Computed values

HfCu₃SeS₃ (R3m, no. 160)
functional: HSE06
V/N: 22.7 Å^3/atom

In₂S (Cmcm, no. 63), -3% biaxial strain in the (001) plane
functional: r2SCAN+D4+SOC
V/N: 23.0 Å^3/atom

ordered In₀.₆Al₀.₄P₀.₆As₀.₄ (Imm2, no. 44), +1% biaxial strain in the (001) plane
functional: PBEsol
V/N: 24.5 Å^3/atom

HBr phase III (Cmc2₁, no. 36), at 1 GPa
functional: r2SCAN+D3(BJ)
V/N: 19.8 Å^3/atom
expt.: HBr (Cmc21) at ambient pressure: volume 23.36 Å³/atom (diffraction)

RhAu (I4₁/amd, no. 141)
functional: WC
V/N: 15.6 Å^3/atom

Zn₆S₂Te₃Se (P1, no. 1)
functional: LDA
V/N: 23.6 Å^3/atom

BaO2 (Cmcm)
functional: PET-OMat-S (machine-learned potential)
remark: doubtful: it relaxed to a cell whose proportions differ from the given one's by over 8%
V/N: 21.8 Å^3/atom
expt.: BaO2 (I4/mmm): volume 16.33 Å³/atom (diffraction)

ordered Mg₀.₅Cd₀.₂₅Zn₀.₂₅O (R3m, no. 160), +2% uniaxial strain along [0001]
functional: PBEsol
V/N: 10.4 Å^3/atom

Sr₂GaAuN (P4/mmm, no. 123)
functional: r2SCAN+SOC
V/N: 22.5 Å^3/atom

CuAlSTe (I212121)
functional: PBEsol
V/N: 22.1 Å^3/atom

FrRbAg₂Te₂ (P3̄m1, no. 164)
functional: AM05
V/N: 36.2 Å^3/atom

MgIr₂Ga (P4/mmm, no. 123), +0.75% biaxial strain in the (100) plane
functional: PBEsol
V/N: 14.1 Å^3/atom

Cd₂Zn₄SeS₅ (P1, no. 1), +2% uniaxial strain along [001]
functional: PBEsol
V/N: 21.5 Å^3/atom

Fe₂CrCSn (P4/mmm, no. 123), -3% uniaxial strain along [001]
functional: r2SCAN
V/N: 12.1 Å^3/atom

ordered W₀.₇₅Mo₀.₂₅ (Pm3̄n, no. 223)
functional: r2SCAN
V/N: 16.1 Å^3/atom

SrMgAu₂In₂ (P3̄m1, no. 164)
functional: HSE06
V/N: 24.4 Å^3/atom